Relaxed structures from a DFT study of W on Pb's site in PbZrO3 (Pbam)

They can include metastable forms and reference structures, such as a clean host or a free molecule. Learned potentials proposed many of the starting structures, and made any amorphous part.

A periodic cell (48 O, 15 Pb, 1 W and 16 Zr atoms, net moment 2 μB), relaxed in DD-RSH-CAM:
80
Lattice="-5.9157 0 8.2202 5.9157 0 8.2202 0 11.8259 0" pbc="T T T"
O 0.341 2.76 1.885
O -0.24 9.092 2.032
Zr -1.412 7.41 2.061
O -0.121 5.817 2.24
O 0.118 0.239 2.582
W 0.397 2.28 3.896
Pb -1.606 4.41 3.91
Pb 1.842 7.715 4.032
Pb -1.081 10.529 4.013
O 1.578 3.888 4.073
O -1.742 7.558 4.114
O -1.439 1.383 4.19
O 1.282 10.097 4.155
O 0.264 2.6 5.932
O -0.077 5.735 5.974
Zr 4.351 1.407 6.114
Zr 1.488 4.434 6.139
Zr -1.379 7.276 6.097
O 2.956 11.82 6.142
Zr -1.579 1.403 6.222
O -3.125 6.064 6.239
O 2.769 8.714 6.22
Zr -4.423 10.428 6.156
Zr 1.563 10.433 6.165
O -2.799 3.08 6.28
O 2.952 5.824 6.268
O -0.129 8.828 6.33
O -0.169 11.579 6.265
O -2.953 11.792 6.335
O 3.138 3.043 6.418
O -3.053 8.86 6.407
Pb 4.41 4.388 7.76
Pb -1.248 10.153 7.839
Pb -4.082 7.449 7.893
Pb -4.798 1.587 8.091
Pb 1.824 7.674 8.149
O 4.698 1.308 8.23
O -1.166 1.668 8.237
Pb 1.212 1.798 8.182
O 1.311 4.166 8.173
Pb -1.794 4.27 8.161
O -1.692 7.313 8.24
Pb 4.799 10.13 8.164
O 1.354 10.172 8.237
O -4.194 4.507 8.253
O 4.202 7.528 8.251
O -4.742 10.523 8.307
Zr 4.349 1.476 10.199
O -2.586 3.227 10.19
Zr 1.473 4.521 10.231
Zr -4.466 4.554 10.221
Zr -1.452 7.37 10.245
Zr 1.558 10.424 10.236
Zr -1.524 1.463 10.278
O 0.296 2.717 10.285
O 3.136 3.083 10.332
O 2.817 6.016 10.295
O 2.747 8.738 10.288
Zr -4.34 10.492 10.308
O -2.846 11.803 10.318
O 3 11.812 10.306
O -0.179 5.753 10.386
O -3.109 8.831 10.398
O -0.139 8.915 10.378
O 0.014 11.793 10.522
O -3.011 5.932 10.583
Pb -1.579 4.41 11.973
Pb -1.101 10.261 12.043
Pb 1.171 1.676 12.129
Pb 1.819 7.627 12.113
O -1.232 1.75 12.332
O 1.34 4.223 12.318
O -1.658 7.526 12.377
O 1.361 10.123 12.355
O 0.022 0.045 14.302
Zr 1.475 4.473 14.306
Zr -1.423 7.38 14.368
O -0.098 5.83 14.535
O -0.093 8.919 14.59
O 0.085 2.958 14.699

A periodic cell (48 O, 15 Pb, 1 W and 16 Zr atoms, charge +1, net moment 3 μB), relaxed in DD-RSH-CAM with forces of up to 0.15 eV/Å left:
80
Lattice="-5.9157 0 8.2202 5.9157 0 8.2202 0 11.8259 0" pbc="T T T"
Zr 1.421 4.631 2.005
Zr -1.411 7.396 2.028
O -0.262 9.139 2.082
O -0.004 3.047 2.206
O 0.007 6.004 2.194
O 0.218 0.373 2.327
W 1.495 1.841 2.857
Pb -1.742 4.227 3.856
O 1.696 3.772 4.025
O -1.653 1.722 4.111
O -1.654 7.704 4.127
Pb -1.157 10.011 4.136
O 1.219 10.141 4.159
Pb 1.854 7.457 4.256
O 2.954 5.851 5.741
O 0.076 5.893 5.984
Zr -1.509 1.423 6.067
Zr 4.345 1.402 6.138
Zr 1.414 4.357 6.093
O -2.965 5.94 6.06
Zr -1.392 7.239 6.15
Zr -4.364 10.383 6.135
Zr 1.553 10.409 6.143
O 2.71 8.684 6.223
O -0.235 8.986 6.218
O 2.989 11.775 6.243
O -3.004 0.042 6.296
O 3.174 3.081 6.276
O 0.052 2.886 6.383
O -2.84 3.013 6.387
O -3.086 8.835 6.392
O -0.039 11.786 6.41
Pb -4.681 1.512 7.791
Pb -1.143 10.227 7.974
Pb 4.81 10.237 8.017
Pb 1.045 1.576 8.096
Pb -1.768 4.011 8.107
Pb -4.016 7.705 8.14
O 4.633 1.679 8.236
Pb 4.143 4.067 8.171
O 1.702 4.437 8.166
O -4.258 4.495 8.246
O -1.674 7.345 8.239
O 4.187 7.429 8.213
Pb 1.778 7.705 8.201
O 1.302 10.094 8.225
O -1.328 1.602 8.274
O -4.674 10.313 8.299
O -2.889 2.929 10.249
O 3.151 3.139 10.184
Zr 1.419 4.489 10.199
O -3.09 8.858 10.214
O -0.036 11.74 10.203
O 3.01 11.775 10.213
Zr -1.419 1.381 10.323
Zr 4.333 1.428 10.277
O 0.193 2.837 10.253
Zr -1.405 7.327 10.272
O 2.713 8.69 10.261
Zr -4.387 10.372 10.338
Zr 1.547 10.408 10.266
O 0.059 5.958 10.413
O -0.143 8.921 10.383
O 2.959 5.947 10.541
O -3.123 0.221 10.621
O -2.944 5.895 10.658
Pb 1.812 7.398 12.062
Pb -1.112 10.034 12.191
Pb 1.207 1.833 12.336
O 1.681 4.167 12.32
O 1.296 10.255 12.347
O -1.182 1.601 12.369
Pb -1.864 4.346 12.355
O -1.641 7.699 12.355
O -0.04 5.876 14.309
O 0.256 2.807 14.4
Zr 1.459 4.545 14.378
Zr -1.408 7.307 14.381
O -0.197 8.994 14.48
O 0.016 0.02 14.601

A periodic cell (48 O, 16 Pb and 16 Zr atoms), relaxed in DD-RSH-CAM with forces of up to 0.14 eV/Å left:
80
Lattice="-5.9157 0 8.2202 5.9157 0 8.2202 0 11.8259 0" pbc="T T T"
O -0.015 11.81 1.731
Zr 1.413 4.481 2.033
Zr -1.408 7.332 2.033
O 0.19 2.853 2.14
O 0.006 5.917 2.119
O -0.215 8.995 2.091
O -1.251 1.471 4.11
Pb 1.138 1.845 4.112
O 1.669 4.173 4.11
Pb -1.866 4.368 4.094
Pb 1.867 7.417 4.129
O -1.642 7.663 4.11
Pb -1.142 9.981 4.117
O 1.226 10.339 4.109
O -2.961 5.916 5.815
O 2.968 5.918 5.808
Zr 4.349 1.429 6.139
O 0.188 2.855 6.08
O 0.015 5.923 6.102
O -0.214 8.992 6.118
Zr -4.363 10.39 6.141
Zr 1.533 10.414 6.15
Zr -1.525 1.411 6.156
O -2.742 3.095 6.211
O 3.182 3.101 6.193
Zr 1.413 4.476 6.188
Zr -1.404 7.331 6.19
O -3.171 8.74 6.194
O 2.736 8.73 6.2
O 2.978 11.804 6.221
O -2.995 0.033 6.266
O -0.014 11.813 6.479
Pb -4.82 1.481 8.095
O -1.31 1.755 8.226
O 4.603 1.757 8.215
Pb -1.801 4.079 8.198
Pb 4.116 4.08 8.24
O -4.174 4.458 8.218
O 1.744 4.454 8.222
O -1.738 7.382 8.223
O 4.178 7.38 8.216
Pb -4.106 7.742 8.249
Pb 1.809 7.745 8.197
O -4.61 10.078 8.22
O 1.305 10.079 8.219
Pb 4.841 10.334 8.208
Pb 1.096 1.48 8.346
Pb -1.078 10.335 8.265
O 0.004 0.011 9.905
O 2.921 0.034 10.172
O -2.734 3.1 10.245
O 3.18 3.098 10.237
O -3.174 8.736 10.23
O 2.75 8.745 10.235
O -2.936 11.805 10.214
Zr -1.567 1.433 10.302
Zr 4.392 1.412 10.284
O 0.246 2.798 10.286
Zr 1.416 4.504 10.254
Zr -1.415 7.339 10.258
O -0.227 9.028 10.298
Zr -4.378 10.411 10.294
Zr 1.556 10.387 10.302
O -0.001 5.918 10.357
O -2.949 5.918 10.627
O 2.957 5.91 10.623
O -1.203 1.468 12.33
Pb 1.161 1.809 12.331
O 1.644 4.149 12.329
Pb -1.885 4.463 12.333
Pb 1.89 7.381 12.35
O -1.641 7.679 12.33
Pb -1.159 10.011 12.336
O 1.214 10.38 12.329
O 0.004 5.919 14.297
O 0.242 2.801 14.374
Zr 1.42 4.499 14.406
Zr -1.41 7.34 14.406
O -0.225 9.024 14.353
O 0.006 0.014 14.752

A periodic cell (48 O, 15 Pb, 1 W and 16 Zr atoms, charge +2, atomic moments summing to 1.8 μB), relaxed in r2SCAN with forces of up to 0.22 eV/Å left:
80
Lattice="-5.9157 0 8.2202 5.9157 0 8.2202 0 11.8259 0" pbc="T T T"
O -0.262 9.123 1.923
Zr -1.394 7.394 2.041
Zr 1.472 4.429 2.056
O 0.132 2.831 2.227
O 0.067 5.941 2.267
O 0.23 0.307 2.718
O -1.496 1.778 4.107
W 0.525 1.914 4.106
O 1.667 3.579 4.106
Pb -1.8 4.565 4.107
Pb 1.72 7.437 4.107
O -1.647 7.698 4.107
O 1.383 9.951 4.107
Pb -1.123 10.34 4.106
O 0.231 0.308 5.499
O 2.972 5.822 5.671
O -2.908 5.861 5.836
O 0.065 5.94 5.945
O 0.129 2.833 5.985
Zr 4.361 1.465 6.149
Zr 1.543 10.426 6.115
O -2.826 11.684 6.126
O 3.148 11.665 6.137
Zr -1.572 1.434 6.227
Zr 1.473 4.429 6.156
Zr -1.392 7.394 6.173
Zr -4.386 10.341 6.165
O -0.262 9.121 6.294
O -3.196 8.663 6.368
O 2.704 8.715 6.387
O -2.851 2.993 6.457
O 3.143 3.064 6.491
Pb -4.676 1.408 7.989
Pb 4.634 10.284 8.143
O -1.108 1.195 8.197
O 4.807 1.19 8.238
Pb -1.775 4.342 8.195
Pb 4.141 4.344 8.234
O 1.726 4.751 8.181
O -1.787 7.08 8.234
O 4.129 7.081 8.2
Pb -4.181 7.482 8.212
Pb 1.734 7.484 8.223
O 1.149 10.65 8.181
O -4.187 4.753 8.253
Pb -1.279 10.283 8.29
O -4.765 10.646 8.251
Pb 1.24 1.409 8.444
O -2.766 3.07 9.947
O 3.067 2.996 9.976
O 0.149 2.871 10.091
O -3.211 8.715 10.05
O 2.723 8.667 10.062
O -0.243 9.034 10.112
Zr 4.344 1.435 10.207
Zr -1.555 1.464 10.285
Zr 1.412 4.471 10.274
Zr -1.463 7.375 10.29
Zr 1.53 10.34 10.269
Zr -4.372 10.425 10.318
O -2.769 11.667 10.296
O 3.087 11.687 10.309
O 0.172 0.136 10.463
O -0.03 5.92 10.476
O 3.006 5.864 10.599
O -2.946 5.825 10.765
Pb 1.147 1.539 12.324
O -1.297 1.732 12.327
O 1.62 4.093 12.328
Pb -1.64 4.471 12.322
Pb 1.82 7.441 12.33
O -1.665 7.826 12.328
O 1.32 10.058 12.327
Pb -1.18 10.243 12.33
O 0.175 0.138 14.193
O -0.023 5.925 14.181
Zr 1.411 4.469 14.379
Zr -1.464 7.373 14.364
O -0.246 9.037 14.539
O 0.143 2.874 14.572
